r2SCAN predicts that LiF in P63/mmc has a shear modulus of 53 GPa and a Young's modulus of 130 GPa. In the lab, LiF (Fm-3m) shows a shear modulus of 48.5 GPa and a Young's modulus of 110 GPa.

r2SCAN+D4 gives triclinic Si$_{3}$H$_{4}$N$_{2}$Cl$_{6}$ in P1, #1 a formation energy of -1.0 eV per atom.

r2SCAN+rVV10 predicts that tetragonal BeCu$_{2}$SiTe$_{4}$ in I$\bar{4}$2m, #121 has a volume of 25 Å³ per atom.

r2SCAN+rVV10 predicts that monoclinic ZrSc$_{2}$As$_{2}$Se$_{2}$ in C2/m, #12 has a volume of 23 Å³ per atom.

r2SCAN+rVV10 predicts that Ca2ThI6 in C2/m has a density of 5.10 g/cm³, a cohesive energy of 3.65 eV/atom and a states at Fermi level of 0.563 per eV per atom.

r2SCAN gives tetragonal RuAlBa$_{2}$O$_{6}$ in P4/mmm, #123 a volume of 12 Å³ per atom.

HSE06 gives orthorhombic calcium silicon nitride in P2$_{1}$2$_{1}$2$_{1}$, #19 a computed least direct gap of 5.50 eV. In the lab, CaSiN2 (orthorhombic, Pbca) shows an optical gap of 4.16 eV (powder, diffuse reflection spectrum).

r2SCAN+U gives VP2O7 in P21 a volume of 11 Å³ per atom. In experiments on it, the volume is 12.38 Å³/atom (diffraction).

r2SCAN predicts that tetragonal zinc titanium nitride in I4$_{1}$/amd, #141 has a formation energy of -0.9 eV per atom.

HSE06 gives LiBaAs in P63/mmc a computed least direct gap of 1.54 eV.

HSE06 predicts that trigonal MgNiO$_{2}$HF in P3m1, #156 has a largest atomic moment of 1.69 μB and a magnetisation of 0.00 T.

r2SCAN predicts that RaZn2P2 in Pnma has a volume of 22 Å³ per atom.